| formula | symmetry | system | functional | remark | result | observed |
|---|---|---|---|---|---|---|
| TiWRu₃Co₂Ni | I2₁2₁2₁ | - | r²SCAN | - | lattice constant a 5.250 Å; lattice constant b 5.251 Å; unit-cell edge length c 14.81 Å; density ρ 11.57 g/cm3; mean distance to the closest neighbouring atom 2.566 Å; minimum distance from Ru to its nearest neighbors 2.572 Å | - |
| CuGaF4 | P-43m | at 4 GPa | r²SCAN | doubtful | lattice constant a 4.351 Å; mean distance to the closest neighbouring atom 1.817 Å; Ga-site bond length averaged over the 4 nearest neighbours 1.783 Å | - |
| GeBiGaTe₄ | - | sheet | r²SCAN | - | lattice constant a 4.207 Å; mean distance to the closest neighbouring atom 2.918 Å; out-of-plane distance between the outermost atoms 10.59 Å | - |
| thortveitite-type Sc₂Ge₂O₇ | C2/m | 9 GPa | HSE06 | - | lattice constant a 6.474 Å; lattice constant b 8.486 Å; unit-cell edge length c 4.841 Å; density ρ 4.430 g/cm3; mean distance to the closest neighbouring atom 1.782 Å; minimum distance from Sc to its nearest neighbors 2.041 Å | - |
| KMnVF6 | P312 | - | HSE06 | - | lattice constant a 5.498 Å; unit-cell edge length c 5.626 Å; density ρ 2.920 g/cm3; mean distance to the closest neighbouring atom 2.053 Å; minimum distance from F to its nearest neighbors 1.951 Å; longest F–neighbour distance in the first coordination sphere 2.135 Å | - |
| Fe₅RhPt₂ | P3m1 | - | r²SCAN | - | lattice constant a 2.681 Å; unit-cell edge length c 17.36 Å; density ρ 11.87 g/cm3; mean distance to the closest neighbouring atom 2.613 Å | - |
| TaCoNi₂ | Amm2 | +3% isotropic strain within the (001) plane | r²SCAN | - | lattice constant a 4.273 Å; lattice constant b 5.341 Å; unit-cell edge length c 8.614 Å; density ρ 12.07 g/cm3; mean distance to the closest neighbouring atom 2.468 Å; minimum distance from Ni to its nearest neighbors 2.450 Å | - |
| 1T-PtSe₂ | - | uniaxial strain ∥ [11-20]: +1% | r2SCAN+D3(BJ) | - | lattice constant a 3.736 Å; unit-cell edge length c 5.154 Å; density ρ 9.354 g/cm3; mean distance to the closest neighbouring atom 2.513 Å; minimum distance from Se to its nearest neighbors 2.513 Å; longest Se–neighbour distance in the first coordination sphere 2.520 Å | unstrained PtSe2 (CdI2 type, P-3m1): a = 3.73, c = 5.07 Å (X-ray diffraction); unstrained PtSe2 (P-3m1): density 9.53 g/cm³ |
| Y2Co5P2 | P4/mmm | +3% biaxial strain in the (001) plane | GGA-PBEsol | - | lattice constant a 3.951 Å; unit-cell edge length c 8.056 Å; density ρ 7.059 g/cm3; mean distance to the closest neighbouring atom 2.364 Å; minimum distance from P to its nearest neighbors 2.153 Å; longest P–neighbour distance in the first coordination sphere 2.153 Å | - |
| ZnWO₄ | P2/c | -2% isotropic strain within the (010) plane | HSE06 | - | lattice constant a 4.610 Å; lattice constant b 5.877 Å; unit-cell edge length c 4.831 Å; density ρ 7.947 g/cm3; mean distance to the closest neighbouring atom 1.861 Å; minimum distance from O to its nearest neighbors 1.785 Å | ZnWO4 (wolframite, P2/c): a = 4.68, b = 5.712, c = 4.933 Å (powder x-ray diffraction, on the paper's own axes); unstrained ZnWO4 (P2/c): density 7.8 g/cm³ (experimental density) |
| Mo3S4Te2 | P3m1 | -1% biaxial strain in the (0001) plane | r2SCAN+D3(BJ) | - | lattice constant a 3.246 Å; unit-cell edge length c 20.09 Å; density ρ 6.082 g/cm3; mean distance to the closest neighbouring atom 2.506 Å; minimum distance from Mo to its nearest neighbors 2.418 Å; longest Mo–neighbour distance in the first coordination sphere 2.681 Å | - |
| HRhS₂ | Pmn2₁ | -0.8% isotropic strain within the (010) plane | HSE06+D3 | - | lattice constant a 3.495 Å; lattice constant b 7.878 Å; unit-cell edge length c 4.554 Å; density ρ 4.450 g/cm3; mean distance to the closest neighbouring atom 1.834 Å; minimum distance from Rh to its nearest neighbors 2.326 Å | - |
| Cd₂Al₂Se₃Te₂ | P-3m1 | -3% isotropic strain within the (0001) plane | HSE06+D3 | - | lattice constant a 3.988 Å; unit-cell edge length c 17.09 Å; density ρ 5.437 g/cm3; mean distance to the closest neighbouring atom 2.525 Å; minimum distance from Al to its nearest neighbors 2.289 Å; longest Al–neighbour distance in the first coordination sphere 2.289 Å | - |
| AlAs | - | - | r²SCAN | - | lattice constant a 5.678 Å; density ρ 3.698 g/cm3; mean distance to the closest neighbouring atom 2.459 Å | a = 5.66 Å (cubic, single crystal, 300 K), density 3.76 g/cm³ (cubic, 300 K) |
| AgCrP₂S₆ | P2/c | - | r2SCAN+rVV10 | not the ground state | lattice constant a 6.761 Å; lattice constant b 10.56 Å; unit-cell edge length c 5.914 Å; density ρ 3.389 g/cm3; mean distance to the closest neighbouring atom 2.121 Å; cell angle beta (conventional cell) 106.0 degrees | a = 6.747, b = 10.633, c = 5.886 Å (single crystal, 300 K, single-crystal X-ray diffraction, on the paper's own axes) |
| TlGaSeTe | P-6m2 | -1.5% biaxial strain in the (0001) plane | r2SCAN+D3(BJ) | - | lattice constant a 4.008 Å; unit-cell edge length c 17.09 Å; density ρ 6.712 g/cm3; mean distance to the closest neighbouring atom 2.656 Å; minimum distance from Ga to its nearest neighbors 2.442 Å; longest Ga–neighbour distance in the first coordination sphere 2.536 Å | - |
| C4H12I4N2 | P-1 | at 1.5 GPa | HSE06 | - | lattice constant a 6.456 Å; lattice constant b 7.349 Å; unit-cell edge length c 8.002 Å; density ρ 3.255 g/cm3; mean distance to the closest neighbouring atom 1.362 Å; minimum distance from C to its nearest neighbors 1.086 Å | C4H12I4N2 (P-1): a = 6.515, b = 7.495, c = 8.13 Å (single crystal, 295 K, single-crystal X-ray diffraction, on the paper's own axes) |
| Ge₃Si₃N₈ | R3 | +1.5% isotropic strain within the (0001) plane | GGA-PBEsol | - | lattice constant a 9.518 Å; unit-cell edge length c 5.717 Å; density ρ 4.600 g/cm3; mean distance to the closest neighbouring atom 1.778 Å; minimum distance from N to its nearest neighbors 1.743 Å; longest N–neighbour distance in the first coordination sphere 1.869 Å | - |
| ZnGa₂O₄ spinel | - | - | HSE06 | - | lattice constant a 8.352 Å; density ρ 6.130 g/cm3; mean distance to the closest neighbouring atom 1.985 Å | a = 8.328 Å (spinel), density 6.15 g/cm³ |
| Rb₂Hg₃Sn₂S₈ | P-1 | - | r²SCAN | - | lattice constant a 6.776 Å; lattice constant b 7.999 Å; unit-cell edge length c 9.239 Å; density ρ 4.760 g/cm3; mean distance to the closest neighbouring atom 2.538 Å | Rb2Hg3Sn2S8 (monoclinic): density 4.77 g/cm³ (from X-ray cell) |
| Ni₃Ag₃Sn₂ | P4mm | -3.6% isotropic strain within the (001) plane | r²SCAN | - | lattice constant a 3.949 Å; unit-cell edge length c 7.975 Å; density ρ 9.843 g/cm3; mean distance to the closest neighbouring atom 2.656 Å; minimum distance from Ag to its nearest neighbors 2.780 Å; longest Ag–neighbour distance in the first coordination sphere 3.165 Å | - |
| Pt₃AuSi₆ | R-3m | - | r²SCAN | - | lattice constant a 3.976 Å; unit-cell edge length c 36.01 Å; density ρ 9.609 g/cm3; mean distance to the closest neighbouring atom 2.478 Å | - |
| LaAu6Si2 | P4/mmm | +1.6% biaxial strain in the (001) plane | r²SCAN | - | lattice constant a 4.514 Å; unit-cell edge length c 8.349 Å; density ρ 13.44 g/cm3; mean distance to the closest neighbouring atom 2.666 Å; minimum distance from La to its nearest neighbors 3.245 Å; longest La–neighbour distance in the first coordination sphere 3.414 Å | - |
| CaPdZnGa₂ | I-4m2 | 2.5 GPa | r²SCAN | - | lattice constant a 4.181 Å; unit-cell edge length c 10.47 Å; density ρ 6.373 g/cm3; mean distance to the closest neighbouring atom 2.638 Å; Zn-site bond length averaged over the 4 nearest neighbours 2.502 Å | - |
| SrCu₃Ge₄O₁₂ | Im-3 | - | r²SCAN | - | lattice constant a 7.273 Å; density ρ 6.569 g/cm3; mean distance to the closest neighbouring atom 1.957 Å; minimum distance from Sr to its nearest neighbors 2.592 Å; longest Sr–neighbour distance in the first coordination sphere 2.592 Å | - |
| L12 TiCo3 | Pm-3m | +0.8% uniaxial strain along [111] | GGA-PBEsol | - | lattice constant a 3.558 Å; density ρ 8.280 g/cm3; mean distance to the closest neighbouring atom 2.508 Å; minimum distance from Ti to its nearest neighbors 2.508 Å; longest Ti–neighbour distance in the first coordination sphere 2.524 Å; avg. transverse strain εT -0.188 % | unstrained TiCo3 (Pm-3m): a = 3.571 Å (diffraction) |
| Ca₃Ga₃Si₂SbO₁₄ | P321 | - | HSE06 | - | lattice constant a 8.130 Å; unit-cell edge length c 4.998 Å; density ρ 4.245 g/cm3; mean distance to the closest neighbouring atom 1.820 Å; minimum distance from Ga to its nearest neighbors 1.833 Å; longest Ga–neighbour distance in the first coordination sphere 1.858 Å | - |
| V₂WSi₆ | C222 | uniaxial strain ∥ [001]: -1% | r²SCAN | - | lattice constant a 4.590 Å; lattice constant b 7.923 Å; unit-cell edge length c 6.304 Å; density ρ 6.580 g/cm3; mean distance to the closest neighbouring atom 2.458 Å; minimum distance from W to its nearest neighbors 2.533 Å | - |
| ZrSnSSe₃ | - | sheet, in-plane uniaxial ε = -1%, ⊥ shortest lattice translation | r²SCAN | - | lattice constant a 3.777 Å; lattice constant b 6.639 Å; mean distance to the closest neighbouring atom 2.618 Å; out-of-plane distance between the outermost atoms 3.139 Å; minimum distance from Sn to its nearest neighbors 2.657 Å; lateral strain ε_lat (in-plane) 0.163 % | - |
| Ba₂PtNiS₆ | Fm-3m | 3 GPa | r²SCAN | - | lattice constant a 9.378 Å; density ρ 5.805 g/cm3; mean distance to the closest neighbouring atom 2.510 Å; minimum distance from Pt to its nearest neighbors 2.392 Å; longest Pt–neighbour distance in the first coordination sphere 2.392 Å; volumetric strain -3.457 % | - |
| CuGaSTe | Cc | - | HSE06 | - | lattice constant a 8.081 Å; lattice constant b 8.083 Å; unit-cell edge length c 6.855 Å; density ρ 5.298 g/cm3; mean distance to the closest neighbouring atom 2.394 Å; cell angle beta (conventional cell) 124.9 degrees | - |
| Sc₂Bi₂TeSe | P4mm | - | r²SCAN | - | lattice constant a 4.247 Å; unit-cell edge length c 8.732 Å; density ρ 7.534 g/cm3; mean distance to the closest neighbouring atom 2.897 Å; minimum distance from Te to its nearest neighbors 2.878 Å; longest Te–neighbour distance in the first coordination sphere 3.077 Å | - |